formula	space group	case	theory	remark	result	expt.
V2PdAgS4	P-3m1	-	DFT (LDA)	-	density of electronic states g(E) within roughly 0.2 eV on either side of the Fermi level 0.432 states/eV per atom	-
4H-Ge	P63/mmc	-2.4% uniaxial strain along [11-20]	DFT-HSE06	-	average transverse strain 0.417 %	-
Pd3Cu	Pm-3m	-	EAM (force field)	-	atomic volume 14.1 Å3/atom	-
PbSnSTe	C2/m	-	SevenNet-l3i5 (machine-learned potential)	-	ΔEf -0.40 eV per atom	-
zircon-type HfSiO4	-	-1% biaxial strain in the (100) plane	DFT-PBEsol	without LO-TO splitting	ω_max(Γ) 1031 1/cm	unstrained HfSiO4 (I41/amd): highest zone-centre phonon 1022 cm⁻¹ (powder, Raman spectroscopy)
In3Ga2AsBi4	R3m	-	DFT-r2SCAN	without LO-TO splitting	ω_max(Γ) 228 1/cm	-
TiPH	F-43m	-	BLYP	-	atomic volume 15.0 Å3/atom	-
B3N2P	I-4m2	at 3 GPa	GFN1-xTB (tight binding)	without LO-TO splitting	ω_max(Γ) 999 1/cm	-